r2SCAN gives monoclinic dysprosium oxide (C2/m) a cell volume per atom of 14 A^3/atom. Measurements on Dy2O3 (Ia-3) find a volume of 15.01 Å³/atom (diffraction).
r2SCAN predicts that Rb2Si3B2O10 (I212121) has a cell volume per atom of 13 A^3/atom.
PBE gives Au1 Ga2 Pd1 (P21) a cell volume per atom of 16 A^3/atom.
r2SCAN gives orthorhombic perovskite sodium magnesium fluoride a cell volume per atom of 11 A^3/atom. In experiments on it, the volume is 11.16 Å³/atom (100 K, diffraction).
r2SCAN predicts that BiBO3 (bismuth orthoborate) (P21/c) has a cell volume per atom of 13 A^3/atom. When it is measured, the volume is 13.07 Å³/atom (diffraction).
r2SCAN predicts that H1 Mo1 O5 Rb3 (Cc) has a cell volume per atom of 19 A^3/atom.
PBE gives Ac1 Po1 (Fm-3m) a cell volume per atom of 40 A^3/atom.
r2SCAN predicts that H36 Mg15 Os6 Sb2 (P-3m1) has a cell volume per atom of 10 A^3/atom.